Simulation summary

crystal & space group & system & observed & method & remark & result \\
\hline
InAlP$_{2}$ & P$\bar{4}$m2 & at the lattice parameters of GaAlP$_{2}$ & - & PBEsol & - & average nearest-neighbor distance 2.328 angstrom; avg. NN distance at the In site (4 neighbors) 2.437 angstrom \\
MoSSe & - & nanosheet, biaxial in-plane strain ε = +2% & - & r2SCAN & - & strain energy E$_{s}$ 11.14 meV atom⁻¹; average in-plane stress (tensile positive) 2.950 N/m \\
TaVSe$_{5}$ & I4mm & at 3 GPa & - & PBEsol & - & net magnetization 0.00 μ_B/atom \\
Cs$_{5}$AgSe$_{3}$ & P$\bar{6}$2m & - & - & PBE & - & mean atomic volume 47.8 Å^3/atom \\
GaS & - & sheet & - & PBEsol & - & E$_{vac}$ − E$_{VBM}$ 6.18 eV \\
Sn2GeC & I212121 & +3.6% biaxial strain in the (001) plane & - & PBEsol & - & maximum first-shell bond length around tin 2.801 angstrom; relative change in the (001) interplanar spacing -4.931 % \\
ScIn$_{2}$Al$_{3}$N$_{6}$ & P3m1 & - & - & vdW-DF-C09 & - & m$_{e}$* 0.23 m0 \\
potassium & Im$\bar{3}$m & - & density = 0.862 g/cm³ (at STP), a = 5.33 Å (bcc) & PBEsol & - & crystallographic density D$_{x}$ 0.916 g/cm3; average nearest-neighbor distance 4.515 angstrom; unit-cell parameter a 5.213 angstrom; avg. NN distance at the K site (8 neighbors) 4.515 angstrom \\
Sn$_{2}$Ge$_{7}$Si$_{3}$ & P3m1 & - & - & PBE & - & mean atomic volume 24.8 Å^3/atom \\
Fe2Pt3Ni3 & Cmmm & at 20 GPa & - & r2SCAN & - & net magnetization 1.28 μ_B/atom \\
TaVS5 & I4mm & at 2 GPa & - & PBE & - & N(E) within ~0.2 eV of E$_{F}$ 0.545 states/eV per atom \\
Ta2Ti2Si3Ge & Pm & - & - & PBEsol & - & avg. NN distance at the Ta site (12 neighbors) 2.816 angstrom \\
Nb$_{3}$Cu & Pm$\bar{3}$m & - & - & PBEsol & - & N(E) within ~0.2 eV of E$_{F}$ 1.220 states/eV per atom; avg. Fermi velocity v$_{F}$ 3.844 10⁵ m/s \\
Fe2CoPtB2 & Pma2 & - & - & PET-OMat-S (machine-learned potential) & - & lowest zone-center optical phonon frequency (negative if imaginary) -125.2 cm⁻¹ \\
orthorhombic germanium selenide & - & - & smallest direct gap = 1.15 eV (single crystal, room-temperature absorption) & LDA & - & computed E$_{g}$ (direct) 0.605 eV \\
WMo$_{7}$N$_{8}$ & P$\bar{6}$m2 & -3% [1$\bar{1}$00] uniaxial strain, lateral dimensions fixed & - & r2SCAN & doubtful: the average over energy may be far from the value at the Fermi level itself, and can even change the other way & N(E) within ~0.4 eV of E$_{F}$ 0.346 states/eV per atom \\
ScIn$_{3}$N$_{4}$ & P3m1 & (0001) plane strained biaxially by +1.6% & - & PBEsol & - & relative change in the (0001) interplanar spacing -1.719 % \\
eskolaite (chromia) & - & +1.5% [11$\bar{2}$0] uniaxial strain & - & PBEsol & - & net magnetization 0.00 μ_B/atom \\
scandium tantalate & P$\bar{4}$m2 & - & - & PBEsol & - & mean atomic volume 10.4 Å^3/atom \\
tantalum pentoxide & Cmmm & - & Ta2O5 (Pmmm): volume = 12.73 Å³/atom (diffraction) & LDA & - & mean atomic volume 13.4 Å^3/atom \\
CoNiSn$_{2}$ & Pmm2 & -1.2% [100] uniaxial strain & - & PBE & - & unit-cell parameter a 3.380 angstrom; b-axis lattice constant 3.738 angstrom; lattice parameter c 5.299 angstrom; crystallographic density D$_{x}$ 8.808 g/cm3; average nearest-neighbor distance 2.555 angstrom; minimum distance from Co to its nearest neighbors 2.557 angstrom \\
GaAlBN$_{3}$ & P3m1 & at 3 GPa & - & PBE & - & unit-cell parameter a 2.978 angstrom; lattice parameter c 14.62 angstrom; crystallographic density D$_{x}$ 4.426 g/cm3; average nearest-neighbor distance 1.735 angstrom; minimum distance from N to its nearest neighbors 1.512 angstrom; maximum first-shell bond length around nitrogen 1.952 angstrom \\
Li$_{3}$ZnSn & R3m & +1.2% [0001] uniaxial strain & - & PBEsol & - & N(E) within ~0.2 eV of E$_{F}$ 0.217 states/eV per atom \\
germanium difluoride & P2$_{1}$2$_{1}$2$_{1}$ & (100) plane strained biaxially by +1% & unstrained GeF2 (P212121): volume = 16.73 Å³/atom (diffraction) & rev-vdW-DF2 & - & mean atomic volume 15.9 Å^3/atom \\